DFT-r2SCAN predicts that the (0 0 1) facet of MnP-type nickel monosilicide (Pnma, no. 62) (8.5 Å film) has a workfunction of 4.5 eV. In the lab, NiSi (Pnma) shows a work function of 4.82 eV.
DFT-PBE predicts that Ta_Mo in a sheet of WMoTe4 (16.7% Ta) has a workfunction of 4.6 eV.
DFT-PBEsol predicts that a (110) film of tantalum tetratelluride (about 9 Å thick, with Se for the outermost Te) has a workfunction of 4.2 eV.
DFT-PBEsol predicts that the (1 0 0) facet of Ir2Co (Immm, no. 71) (4.0 Å film) has a workfunction of 4.9 eV.
DFT (LDA) gives a sheet of VSnSe4 (P2/m, no. 10) (1 layer) a workfunction of 5.6 eV.
DFT-PBE gives the (0 1 0) facet of BiSbSeTe2 (Cm, no. 8) (6.4 Å film) a workfunction of 4.5 eV.
DFT-PBEsol predicts that the (100) surface of TiSi (Cmmm) (5.4 Å film) has a workfunction of 4.0 eV.
DFT-r2SCAN predicts that the (0001) facet of D019 Ti3In (P63/mmc, no. 194) (4.7 Å film) has a workfunction of 4.3 eV.
DFT-PBEsol predicts that the (001) surface of MnP-type PdSi (Pnma) (6.1 Å film) has a workfunction of 4.6 eV.
DFT-PBEsol gives the (11-20) facet of tungsten monophosphide (P-6m2, no. 187) (6.4 Å film) a workfunction of 4.7 eV.
DFT-PBEsol gives the (1 0 0) facet of CeRuPO (P4/nmm, no. 129) (4.0 Å film) a workfunction of 4.3 eV.
DFT-PBEsol gives neutral Se_Sb in a sheet of ScSbSeTe2 (35-atom cell) (remark: doubtful) a workfunction of 5.7 eV.
r2SCAN+rVV10 predicts that a sheet of rhombohedral graphite (C) (R-3m) (4 layers) (remark: doubtful) has a workfunction of 4.3 eV. Measurements on C (graphene monolayer, P63/mmc) find a work function of 4.65 eV (monolayer, ultraviolet photoemission spectroscopy).
DFT-PBE predicts that the (10-10) facet of ZnAl2 (P-3m1, no. 164) (9.7 Å film) has a workfunction of 3.9 eV.
PW91 predicts that the (11-20) facet of TaNbN (P3m1, no. 156) (4.6 Å film) has a workfunction of 3.1 eV.
DFT-r2SCAN gives the (100) surface of LiSc (P4/nmm) (8.0 Å film) a workfunction of 3.0 eV.